r²SCAN+rVV10 predicts that trigonal Ca₃SbTe (space group P3m1) has a density of 3.70 g/cm³, a cohesive energy of 3.61 eV/atom and a states at Fermi level of 0.361 per eV per atom.
r²SCAN+rVV10 predicts that tetragonal KZrBi (space group I4/mmm) has a bulk modulus of 32 GPa.
r2SCAN meta-GGA gives Ba2Sr2CuAsS3 (space group P63/mmc) a volume of 28.1 Å³/atom.
r²SCAN+rVV10 gives the hexagonal NaGeP(101̄2) surface (space group P6₃mc) (remark: may be polar) a surface energy of 0.86 J/m2.
r2SCAN meta-GGA predicts that the tetragonal Zr₂NbSi₂(221) surface (space group P4/mbm) has a work function of 3.97 eV.
r²SCAN+U predicts that orthorhombic Li₂FeCrO₄ (space group Imma) has a density of 4.33 g/cm³ and an energy above competing phases of 14 meV/atom.
r2SCAN meta-GGA predicts that rock-salt ScSb has a volume of 25.4 Å³/atom. When ScSb (Fm-3m) is measured, the volume is 25.05 Å³/atom (diffraction).
r²SCAN+rVV10 gives trigonal Sr₂TeBr₂ (space group P3̄m1) a volume of 35.0 Å³/atom.
HSE06 hybrid DFT predicts that Sc2SiO5 (space group P-1) has a net moment of 0.00 μB/atom.
r2SCAN meta-GGA predicts that monoclinic Nb₉Ir₂₆Zn₉ (space group C2/m) has a shear modulus of 158 GPa and a Young's modulus of 396 GPa.
r2SCAN meta-GGA gives cubic Nb₆Ni₈Sn₉ (space group F4̄3m) a bulk modulus of 136 GPa.
r2SCAN meta-GGA gives triclinic MgNb₄O₁₀ (space group P1) a volume of 11.8 Å³/atom.